Calculated properties

When tetragonal Pt₅Cu₄ (space group I4/mmm) is calculated with r²SCAN, the density is 16.46 g/cm^3, the average distance from each atom to its closest neighbor is 2.663 Å, the lattice constant a is 8.113 Å, the c lattice constant is 3.768 Å and the mean distance between the platinum site and the 12 closest atoms is 2.697 Å.

We ran HSE06 on cubic RuGe (space group Pm3̄m) and found that its mean atomic volume is 13.4 A^3/atom.

We ran PBEsol on tetragonal Y₄AgGa (space group P4/mmm) and found that its B0 is 56 GPa.

We ran HSE06 on rhombohedral Ti₃Ru₄Cu (space group R3̄m) (on the lattice of Ti3Ru4Al) and found that its DOS within ~0.2 eV of EF is 0.414 states/eV per atom.

We ran r²SCAN on tetragonal Rb₂AuH₅ (space group I4mm) (remark: without LO-TO splitting) and found that its highest optical phonon frequency at Γ is 2077 cm⁻¹.

We ran BEEF-vdW on orthorhombic Ta₃TiV₂Cu₂ (space group Pmm2) and found that its mean atomic volume is 15.6 A^3/atom.

When orthorhombic Cu₂SnTe₃ (space group Imm2) (+3% biaxial strain in the (010) plane, other dimensions held) is calculated with PET-OMAD-S (machine-learned potential) (remark: without LO-TO splitting), the highest optical phonon frequency at Γ is 165 cm⁻¹.

When monoclinic Na₂Ge₂O₅ (space group C2/m) (on the lattice of Na2Ti2O5) is calculated with PBEsol, the lowest ω_opt(Γ) (< 0 if imaginary) is -86.64 cm⁻¹.

When InCdBiCl6 (space group P312) is calculated with PET-OMAD-S (machine-learned potential), the mean atomic volume is 30.9 A^3/atom.

When rhombohedral In₂PSb (space group R3m) is calculated with PET-MAD-S 1.6 (machine-learned potential), the single-crystal elastic constant C44 is 21.50 GPa, the ν_VRH is 0.300, the calculated Vickers hardness (empirical relation) is 3.601 GPa, the polycrystalline longitudinal sound velocity is 3.980 km/s, the S-wave velocity of the polycrystalline material is 2.126 km/s and the Debye temperature from elastic constants is 227.3 K.

When tetragonal Cs₃Ag₂Cl (space group P4/mmm) is calculated with rev-vdW-DF2, the computed smallest valence-to-conduction band gap at the same k-point is 0.967 eV.

We ran HSE06 on monoclinic Mg₂ZrTiO₆ (space group C2/m) and found that its computed band gap Eg is 3.83 eV.

We ran LDA on RhNiAl2 (space group Cmmm) and found that its DOS within ~0.2 eV of EF is 0.529 states/eV per atom and its average Fermi velocity is 5.115 10⁵ m/s.

When tetragonal RbKLi₂Se₂ (space group P4mm) (-1.5% biaxial strain in the (110) plane) is calculated with PBEsol, the E_strained − E_unstrained is 2.220 meV/atom and the mean in-plane stress σ∥ (positive = tensile) is -0.911 GPa.

When fergusonite LaNbO₄ (space group C2/c) is calculated with r2SCAN+D3(BJ)-ATM, the mean high-frequency relative permittivity is 4.412 and the mean long-wavelength refractive index is 2.101. In the lab, it shows a refractive index of 2.2 (at 589 nm, greatest principal value).

We ran PBEsol on Ca2AuN (space group R-3m) and found that its B0 is 62 GPa.

We ran HSE06+D3(BJ) on trigonal VSnS₂Se₂ (space group P3̄m1) (+2% biaxial strain in the (0001) plane) (remark: doubtful) and found that its computed band gap Eg is 0.51 eV.

When monoclinic Sr₂CaIn₂As₄ (space group C2/m) is calculated with CAM-B3LYP, the computed band gap Eg is 3.30 eV.

When triclinic Cu₄Zn₂Si₂Se₅S₃ (space group P1) is calculated with r²SCAN, the lowest ω_opt(Γ) (< 0 if imaginary) is 54.73 cm⁻¹.

We ran r2SCAN+D3(BJ) on rhombohedral HfSe₂ (space group R3̄m) (at 2 GPa) (remark: without LO-TO splitting) and found that its highest optical phonon frequency at Γ is 226 cm⁻¹.

When rhombohedral LaAuO₃ (space group R3̄c) is calculated with r²SCAN, the mean atomic volume is 13.9 A^3/atom. When LaAuO3 (Pbcm) is measured, the volume is 15.02 Å³/atom (diffraction).

When orthorhombic BaSi2 (space group Pnma) (-2% uniaxial strain along [010]) is calculated with r²SCAN, the lowest ω_opt(Γ) (< 0 if imaginary) is 54.54 cm⁻¹.

When cubic Hg₃PbSe₄ (space group P4̄3m) is calculated with HSE06, the computed band gap Eg is 0.78 eV.

When tetragonal Al₃PSb₂ (space group I4̄m2) (+0.5% biaxial strain in the (110) plane) is calculated with r²SCAN, the lowest ω_opt(Γ) (< 0 if imaginary) is 67.76 cm⁻¹, the Tr(κL)/3 at 300 K is 32.13 W m-1 K-1, the phonon thermal conductivity perpendicular to the c-axis at 300 K is 35.83 W m-1 K-1 and the average lattice thermal conductivity of the isotopically pure crystal at 300 K is 32.95 W m-1 K-1.